First-principles data

PbHgSeTe (space group R3m) by PBE (remark: without LO-TO splitting) -> highest Γ-point phonon frequency 136 cm-1
YScNi2Ga10 (space group Pmmm) by LDA -> longest Sc–neighbour distance in the first coordination sphere 2.863 Å
cubic hafnium dioxide by LDA -> calculated Eg^dir 3.799 eV [experiment: HfO2 (monoclinic, P21/c): smallest direct gap = 5.61 eV (powder, 300 K, diffuse reflectance)]
LaScTa2Se8 (space group Cm) by PBE (remark: doubtful) -> average electron effective mass 0.59 m_e
Pb2SnTiO6 (space group P4mm) by LDA (remark: without LO-TO splitting) -> highest Γ-point phonon frequency 747 cm-1
carborundum (space group Pm) by PBEsol -> ΔHf 0.65 eV atom⁻¹ [experiment: SiC (F-43m): formation enthalpy = -73.1 kJ/mol, or -0.379 eV per atom (give or take 0.033, at 298 K)]
calcium titanium trioxide (space group Pm-3m), on the lattice of SrTiO3 by PBEsol -> calculated Eg^dir 2.263 eV [experiment: unstrained CaTiO3 (orthorhombic perovskite, Pnma): smallest direct gap = 3.5 eV (Gamma-Gamma, approximate)]
SbWAs3 (space group R-3c) by TPSS -> average DOS within approximately ±0.2 eV of the Fermi level 0.480 states/eV per atom
wurtzite cadmium(II) selenide (space group P63mc) by r2SCAN -> average volume per atom 28.9 Å^3/atom [experiment: volume = 28.05 Å³/atom (diffraction)]
antiperovskite Ca3SbN by PET-OMat-S (machine-learned potential) -> lowest optical phonon frequency at Γ (imaginary shown as negative) 104.2 cm-1
zinc-blende aluminum monophosphide, +2% biaxial strain in the (001) plane, other dimensions held by PBEsol -> mean nearest-neighbor separation 2.400 Å, shortest P nearest-neighbour distance 2.400 Å, longest P–neighbour distance in the first coordination sphere 2.400 Å
TaP (space group P63/mmc), at 7.5 GPa by PBE -> average volume per atom 15.3 Å^3/atom
In3Ga3N4As2 (space group P3m1), +2.25% uniaxial strain along [0001] by PBEsol -> average volume per atom 17.0 Å^3/atom
C54-titanium disilicide, at 7.5 GPa by LAK -> calculated bandgap 0.00 eV [experiment: TiSi2 (face-centred orthorhombic, Fddd) at ambient pressure: band gap = 0 eV (a metal, no gap)]
NbWO4, isolated sheet by r2SCAN -> work function Φ 7.40 eV
HfTi3Se8 (space group I-42m) by GFN1-xTB (tight binding) (remark: doubtful) -> average volume per atom 20.3 Å^3/atom
Zn4Te3S (space group Cc), P1 order with 42% unlike pairs by PBEsol -> ΔHf -0.46 eV atom⁻¹
Sc2AlN3 (space group Immm) by PBEsol (remark: doubtful) -> average electron effective mass 0.30 m_e
Bi2TiAlO6 (space group P4/mmm), at 3 GPa by r2SCAN -> (V − V0)/V0 -1.451 %
NiAl3 (space group Imm2) by PBE -> calculated bandgap 0.00 eV [experiment: NiAl3 (Pnma): band gap = 0 eV (metallic, no gap)]
Si3GeN4SeO (space group P1), P1 order with 38% unlike pairs by r2SCAN (remark: doubtful: it includes the strain energy of another functional's geometry) -> ΔHf -1.15 eV atom⁻¹
TiPBr, isolated sheet by optB88-vdW (remark: doubtful) -> average DOS within approximately ±0.2 eV of the Fermi level 0.170 states/eV per atom
AlB3N4 (space group Pmm2) by PBE+D3(BJ) -> unit-cell edge length a 2.640 Å, b 6.383 Å, c-axis length 4.706 Å, density ρ 2.417 g/cm3, mean nearest-neighbor separation 1.500 Å, shortest N nearest-neighbour distance 1.367 Å
ZrHf3Si4 (space group Pm), +2.4% biaxial strain in the (001) plane by PET-OMat-S (machine-learned potential) -> strain energy per atom 15.42 meV per atom, mean in-plane stress (negative in compression) 5.872 GPa
WMoS4, isolated sheet by GFN1-xTB (tight binding) (remark: without LO-TO splitting) -> highest Γ-point phonon frequency 433 cm-1
1T-niobium(IV) selenide (space group P-3m1) by r2SCAN (remark: doubtful: it includes the strain energy of another functional's geometry) -> ΔHf -0.93 eV atom⁻¹
AgMnO2 (space group Cmcm), +1% biaxial strain in the (001) plane by PBEsol -> average volume per atom 12.4 Å^3/atom
aluminium antimonide (space group R-3m), at 2 GPa by revTPSS -> average DOS within approximately ±0.2 eV of the Fermi level 0.508 states/eV per atom, average electron speed at the Fermi level 14.16 10⁵ m/s
TiIrO4 (space group Pmmm), -1% uniaxial strain along [010] by PBE -> unit-cell edge length a 3.099 Å, b 6.392 Å, c-axis length 6.534 Å, density ρ 7.802 g/cm3, mean nearest-neighbor separation 1.971 Å, shortest O nearest-neighbour distance 1.947 Å
GeTiO4 (space group Cmmm) by PET-OMat-S (machine-learned potential) -> average volume per atom 10.3 Å^3/atom
InGa4BN6 (space group Cm) by PET-OMAD-S (machine-learned potential) -> lowest optical phonon frequency at Γ (imaginary shown as negative) -308.5 cm-1
SnSi11 (space group C222), -1.6% biaxial strain in the (001) plane by GFN1-xTB (tight binding) -> average volume per atom 16.8 Å^3/atom